Computed values

Crystal, Symmetry, lab value, Method, V/N [Å3/atom]
Cd5S4Se, Imm2, -, DFT (PBEsol), 25.5
HfTiO4, P2/c, -, SevenNet-0 (machine-learned potential), 13.0
InGaSb2, I-42d, -, PET-OMAD-S (machine-learned potential), 31.4
TaWMo, Fmm2, -, DFT (PBE), 16.6
Nb, -, volume = 18.56 Å³/atom (diffraction), r2SCAN meta-GGA, 18.0
Ga3InSb4, "P-43m, No. 215", -, DFT (PBEsol), 30.0
γ-GaSe, R3m, GaSe (P63/mmc): volume = 24.13 Å³/atom (diffraction), PET-OMat-S+D3(BJ) (machine-learned potential), 24.5
2H-NbS2, "P6_3/mmc, No. 194", -, PBE+D3(BJ), 18.7
AlGa2As3, "Imm2, No. 44", -, DFT (PBEsol), 23.0
InAlN2, "P4/mmm, No. 123", -, PET-OMat-S (machine-learned potential), 11.0
Hg3ZnNa4As4, "I-42m, No. 121", -, DFT (PBEsol), 22.6
Ni2PtRuZr2Si4, "C222, No. 21", -, DFT (PBE), 14.9
Al2S3, "R-3c, No. 167", -, DFT (PBEsol), 17.1
GeSiO4, "P2_1/c, No. 14", -, PET-OMAD-S (machine-learned potential), 8.6
SnGe, P-3m1, -, DFT (PBEsol), 28.6
Ga2RuLi, "Fm-3m, No. 225", volume = 14.03 Å³/atom (diffraction), PET-OMAD-S (machine-learned potential), 13.4
CuScSi, "P-62m, No. 189", -, vdW-DF2, 16.6
ZrPd4Si, "P-6, No. 174", -, DFT (PBE), 15.9
YSc2InN4, I-4m2, -, DFT (PBEsol), 12.4
PaYO4, "I4_1/amd, No. 141", -, SevenNet-0 (machine-learned potential), 13.1
α-Cr, -, volume = 11.99 Å³/atom (diffraction), DFT (PBEsol), 11.1
Sn2CdPb3TeSe5, "Cmmm, No. 65", -, DFT (PBEsol), 27.6
GaInNAs, "R3m, No. 160", -, r2SCAN meta-GGA, 19.1
NiCo4Fe3, "Amm2, No. 38", -, EAM (force field), 11.2
RuCuAl2, Cmme, -, MACE-MPA-0 (machine-learned potential), 13.5
Co3Pd, Pmmm, -, MEAM (force field), 12.2
Ti2N, "I4_1/amd, No. 141", volume = 12.58 Å³/atom (diffraction), PET-OMat-S (machine-learned potential), 12.8
GeSi4C, "Cm, No. 8", -, PET-MAD-S 1.6 (machine-learned potential), 16.7
W2MoS4Se2, Cm, -, PET-MAD-S 1.6+D3(BJ) (machine-learned potential), 18.7
4H-Au, "P6_3/mmc, No. 194", Au (Fm-3m): volume = 16.96 Å³/atom (diffraction), r2SCAN meta-GGA, 17.6
In2Al3As4Sb, Cm, -, DFT (PBEsol), 26.1
In2O3, C2/m, In2O3 (R-3c): volume = 12.61 Å³/atom (diffraction), DFT (PBE), 14.4